Calculations on Pb2Si3 (space group Cm) with PET-MAD-S 1.6 (machine-learned potential) (remark: without LO-TO splitting) yield a highest-frequency Γ mode without LO–TO splitting of 460 1/cm.

With Tersoff (force field), we obtain for ordered Ge$_{0.375}$Si$_{0.625}$ (space group Amm2) (+1.5% biaxial strain in the (001) plane) (remark: without LO-TO splitting) a highest-frequency Γ mode without LO–TO splitting of 494 1/cm.

Calculations on Sn$_2$PbSi (space group P3m1) with PET-MAD-S 1.6 (machine-learned potential) (remark: without LO-TO splitting) yield a highest-frequency Γ mode without LO–TO splitting of 312 1/cm.

With DFT-r2SCAN, we obtain for CsCl-type MgPd (space group Pm-3m) (+2% uniaxial strain along [001]) (remark: without LO-TO splitting) a highest-frequency Γ mode without LO–TO splitting of 251 1/cm.

Calculations on CuPt-ordered GaP$_{0.5}$As$_{0.5}$ with GFN1-xTB (tight binding) (remark: without LO-TO splitting) yield a highest-frequency Γ mode without LO–TO splitting of 303 1/cm.

Calculations on In$_4$AsN$_3$ (space group P-43m) (+0.75% uniaxial strain along [111]) with GFN1-xTB (tight binding) (remark: without LO-TO splitting) yield a highest-frequency Γ mode without LO–TO splitting of 413 1/cm.

Calculations on B2 AgLa (+2% biaxial strain in the (001) plane) with DFT-PBEsol (remark: without LO-TO splitting) yield a highest-frequency Γ mode without LO–TO splitting of 104 1/cm.

Calculations on Al$_3$SbAs$_2$ (space group I-4m2) with PBE+D3(BJ) (remark: without LO-TO splitting) yield a highest-frequency Γ mode without LO–TO splitting of 370 1/cm.

Calculations on ScAlN2 (space group C2/m) (+1.6% biaxial strain in the (010) plane, other dimensions held) with DFT-PBEsol (remark: without LO-TO splitting) yield a highest-frequency Γ mode without LO–TO splitting of 685 1/cm.

Calculations on Mg$_2$AsI (space group R3m) (on the lattice of Mg2AsBr) with PBE+D3(BJ) (remark: without LO-TO splitting) yield a highest-frequency Γ mode without LO–TO splitting of 364 1/cm.

With PET-OMat-S (machine-learned potential), we obtain for FeNiCdPb (space group P4mm) (remark: without LO-TO splitting) a highest-frequency Γ mode without LO–TO splitting of 167 1/cm.

With PET-OMat-S (machine-learned potential), we obtain for Zr6C5N (space group C2/m) (remark: without LO-TO splitting) a highest-frequency Γ mode without LO–TO splitting of 635 1/cm.

With SevenNet-l3i5 (machine-learned potential), we obtain for MoHfCN (space group R3m) (remark: without LO-TO splitting) a highest-frequency Γ mode without LO–TO splitting of 613 1/cm.

Calculations on rock-salt ZrN (space group Fm-3m) (+2% biaxial strain in the (001) plane) with DFT-PBEsol (remark: without LO-TO splitting) yield a highest-frequency Γ mode without LO–TO splitting of 514 1/cm.

With PBE+D3(BJ), we obtain for InGa3Te2Se2 (space group P3m1) (remark: without LO-TO splitting) a highest-frequency Γ mode without LO–TO splitting of 281 1/cm.

With DFT-PBEsol, we obtain for rock-salt LiCl (space group Fm-3m) (remark: without LO-TO splitting) a highest-frequency Γ mode without LO–TO splitting of 209 1/cm. As measured, LiCl (Fm-3m) has a highest zone-centre phonon of 201 cm⁻¹ (film, far-infrared transmission).